| Formula | Space group | Case | Functional | Remark | Result | experimental value |
|---|---|---|---|---|---|---|
| Al4SnS8 | R3m, #160 | - | HSEsol | - | calculated E_gap 1.41 eV | - |
| Ta2Ga(1 1 2) surface | I4/mcm, #140 | - | r2SCAN | - | surface energy σ 2.45 J m-2 | - |
| C54 titanium disilicide | Fddd, #70 | spin-orbit: if heavy | r2SCAN | - | logarithmic moment ω_log of the Eliashberg spectral function at the r2SCAN level, after any spin-orbit correction 30.9 meV; product λ⟨ω²⟩ of EPC constant and mean square phonon frequency in r2SCAN, with any SOC correction 348 meV² | - |
| AgAu5Si | P4/mmm, #123 | - | rev-vdW-DF2 | - | average volume per atom 17.7 Å3/atom | - |
| bismuth magnesium titanate | R3, #146 | - | r2SCAN | - | r2SCAN Boltzmann-transport lattice thermal conductivity κ_l along the best-conducting direction at 300 K 2.50 W m-1 K-1 | - |
| BaV3O8 | P2_1/m, #11 | - | r2SCAN | - | phonon mean free path at 50% cumulative lattice thermal conductivity at 300 K (BTE, r2SCAN) 1.3 nm; four-phonon (4ph) share of scattering among the phonons responsible for heat transport at 300 K from the Peierls–Boltzmann equation in r2SCAN 26.3 % | - |
| MgZn2Te3 | Cc | - | Boltzmann equation in r2SCAN+rVV10 | - | lattice thermal conductivity anisotropy ratio κ_max/κ_min at 300 K (BTE, r2SCAN) 1.12; vdW-corrected r2SCAN phonon thermal conductivity κ_ph in the direction of poorest heat conduction at 300 K 11.03 W m-1 K-1; average phonon linewidth-to-frequency ratio at 300 K from the Boltzmann transport equation with r2SCAN 1.03 %; r2SCAN BTE lattice thermal conductivity at 300 K, averaged over x, y and z 11.58 W m-1 K-1 | - |
| Ni2TiO4 | Fd-3m | - | harmonic phonons (r2SCAN, with PBEsol+U's Born charges) | - | lowest zone-center optical phonon frequency from r2SCAN (imaginary modes shown as negative) 162 1/cm; r2SCAN frequency of the highest-lying Γ phonon before the LO-TO correction 749 1/cm; r2SCAN frequency of the softest cell-doubling mode (imaginary shown as negative) 112 1/cm; largest-magnitude imaginary frequency in the r2SCAN phonon spectrum (shown as negative, 0 if none) 0 1/cm; maximum phonon frequency (r2SCAN) 778 1/cm; phonon DOS centroid (r2SCAN) 365 1/cm | - |
| HoNiIn5 | P4/mmm, #123 | - | r2SCAN+rVV10 | 4f moments left out | magnetization M 0.00 μ_B/atom | - |
| L21 ScNi2Al | - | - | PBEsol | - | ΔE_f -0.64 eV per atom | - |
| MgZn2Se3 | Cc | - | HSE06 | - | birefringence Δn (λ = 248 nm, HSE06 bands) 0.083; HSE06 refractive index at 248 nm 2.94 | - |
| LuMn6AlGe5 | P-6m2, #187 | - | r2SCAN | - | shear modulus 80 GPa; E 185 GPa | - |
| Al2Sn2S5 | Pna2_1, #33 | - | r2SCAN | - | compression modulus 26 GPa | - |
| CoIn | P6/mmm, #191 | - | PBEsol | - | shear modulus 23 GPa; E 64 GPa | - |
| Zr2BS | P6_3/mmc, #194 | - | r2SCAN | - | ΔE_f -1.38 eV per atom | - |
| Mg2HfO4 | C2/m | - | r2SCAN | - | lattice contribution to the thermal conductivity along a at 300 K (Boltzmann transport, r2SCAN functional) 9.51 W m-1 K-1; r2SCAN lattice thermal conductivity κ_L in the b direction at 300 K from the phonon Boltzmann equation 17.31 W m-1 K-1; lattice thermal conductivity along the c axis at 300 K (BTE, r2SCAN) 12.34 W m-1 K-1; phonon mean free path at 50% cumulative lattice thermal conductivity at 300 K (BTE, r2SCAN) 108.9 nm; average lattice thermal conductivity κ_L at 300 K without isotope scattering (Boltzmann transport equation, r2SCAN) 13.55 W m-1 K-1; four-phonon (4ph) share of scattering among the phonons responsible for heat transport at 300 K from the Peierls–Boltzmann equation in r2SCAN 9.2 % | - |
| Rb2HgSnTe4 | I-42m, #121 | - | r2SCAN, on the structure from HSEsol, of the electrons alone, at long wavelengths | - | r2SCAN refractive index 2.685; birefringence calculated with r²SCAN 0.548 | - |
| Ti6VIr5 | Cmmm | - | r2SCAN, with independent particles | - | k_film(248 nm) 3.40; thin-film refractive index (n) at λ = 248 nm 2.13 | - |
| La2MgMnO6 | P21/c | (100) surface | r2SCAN+U | - | surface energy σ 1.49 J m-2 | - |
| calcium-ferrite-type CaGa2O4 | Pnma | - | HSE06 | - | calculated min. direct gap 5.18 eV | - |
| Ba2Lu2O5 | Ima2, #46 | - | r2SCAN | - | largest squared coupling factor of the longitudinal thickness mode 1.1 %; highest longitudinal piezoelectric charge constant 4.2 pC/N; e_33,max 0.46 C/m2; largest thin-film transverse piezoelectric coefficient e31,f 0.89 C/m2; highest longitudinal piezoelectric g constant 33.2 mV m/N; maximum piezoelectric energy-harvesting FOM (e31,f)²/(ε_0ε_r) 4.4 GPa | - |
| Ho3FeO6 | R-3, #148 | - | Boltzmann equation in r2SCAN | without scattering by spins | lattice thermal conductivity anisotropy ratio κ_max/κ_min at 300 K (BTE, r2SCAN) 1.21; lowest principal lattice thermal conductivity at 300 K from the phonon Boltzmann equation with r2SCAN force constants 7.13 W m-1 K-1; r2SCAN BTE lattice thermal conductivity at 300 K, averaged over x, y and z 8.12 W m-1 K-1; direction-averaged κ_L (r2SCAN, 300 K, 20 nm grains) 2.56 W m-1 K-1 | - |
| BaGaGe2As3 | Pnma, #62 | - | r2SCAN+rVV10 | - | calculated E_gap 0.73 eV | - |
| chalcopyrite magnesium germanium arsenide | - | - | AMSET without the carriers' screening of phonons (r2SCAN's bands fitted to HSE06's, with spin-orbit coupling) | - | relative contribution of polar optical phonons to hole scattering in the pure crystal at 300 K 95 %; thermoelectric power factor (PF) anisotropy ratio, best/worst axis, with hole doping optimized for the best axis (AMSET, T = 300 K) 1.6; (S²σ)_max for hole doping along the highest-PF axis (AMSET, T = 300 K) 11.6 μW/(cm K²); hole conductivity σ_p from AMSET (10¹⁹ holes/cm³, 300 K) 210 S/cm; hole mobility at p = 10¹⁹ cm⁻³ and 300 K (AMSET) 131 cm²/Vs | - |
| Pd16B3 | C2/c, #15 | - | r2SCAN | - | shear modulus 44 GPa; E 123 GPa | - |
| PbHo2O2 | I4/mmm, #139 | - | HSE06 | - | volumetric mass density 9.31 g cm⁻³; ΔE vs. competing phases -37 meV per atom | - |
| HgZn2Se3 | Imm2, #44 | - | HSE06 | - | calculated min. direct gap 1.31 eV | - |
| ordered ZrSe1.5S1.5 | Pm, #6 | - | rev-vdW-DF2 | - | volumetric mass density 4.70 g cm⁻³; ΔE vs. competing phases 54 meV per atom | - |
| HfAu | P4/nmm | - | PBEsol | - | shear modulus 69 GPa; E 180 GPa | - |
| BaSbO2Cl | Cmcm, #63 | - | HSE06 | - | calculated min. direct gap 4.04 eV | - |
| LaBi3Te6 | P2_1/m, #11 | - | strained cells' stresses (r2SCAN+rVV10) | - | longitudinal modulus M passed to AMSET 51 GPa | - |
| chalcopyrite zinc silicon arsenide | I-42d, #122 | - | DD-r2SCANH with spin-orbit coupling | - | calculated E_gap 1.77 eV | band gap 1.7 eV |